First-principles data

1. NiAuSn intermetallic (I4/mmm, No. 139): r2SCAN meta-GGA electronic density of states near the Fermi level (within about 0.2 eV) 0.635 states/eV per atom
2. Ag3O4P (P-43m, No. 215): WC average volume per atom 14.1 Å3/atom [experiment: Ag3O4P (P-43n): volume 13.68 Å³/atom (diffraction)]
3. ordered Hf0.75Ti0.25O2 (Pmmm, No. 47), pressurized to 4.5 GPa: r2SCAN meta-GGA average volume per atom 10.1 Å3/atom
4. C4F6 (R-3m): DD-PBE0 calculated E_gap 11.01 eV
5. S4SiSr2 (P2_1/m, No. 11): DFT (PBEsol) ΔHf -1.62 eV per atom
6. Ag2Cr3NbS8 (silver chromium niobium sulfide) (R-3m, No. 166), 120° spin configuration: DFT-LDA magnetization M 0.00 μ_B/atom
7. F4Si (C2/c, No. 15), +2% equibiaxial strain in (001): DD-r²SCANH calculated E_gap 15.52 eV
8. Ta3Sn intermetallic (Pm-3n, No. 223), +3% strain applied along the [111] axis: OFR2 electronic density of states near the Fermi level (within about 0.2 eV) 1.048 states/eV per atom
9. BCCoSc (Pm, No. 6), Pm ordering, 100% unlike pairs: MACE-MPA-0 (machine-learned potential) ΔHf -0.41 eV per atom
10. MnCo3Pd (Imm2), -3.6% biaxial strain in the (010) plane: HSE06 hybrid DFT magnetization M 1.99 μ_B/atom
11. Br5K2STa (I4mm, No. 107): HSE06 hybrid DFT calculated E_gap 2.78 eV
12. Co2NiPd intermetallic (P4/nmm, No. 129): DFT-LDA magnetization M 1.06 μ_B/atom
13. Ag6In2BiSb (silver indium bismuth antimonide) (P-6m2, No. 187): vdW-DF calculated E_gap 0.00 eV
14. Sc2Ni6B (scandium nickel boride) (Fm-3m, No. 225), +1.6% strain applied along the [110] axis: HSE12s calculated E_gap 0.00 eV
15. NaLuRhSb (P4222): DFT (PBEsol) ΔHf -0.38 eV per atom
16. Sc5Pt4Li intermetallic (P4/mmm, No. 123), -0.8% equibiaxial strain in (001): DFT (PBEsol) (remark: doubtful) strain-induced change in total energy 1.832 meV/atom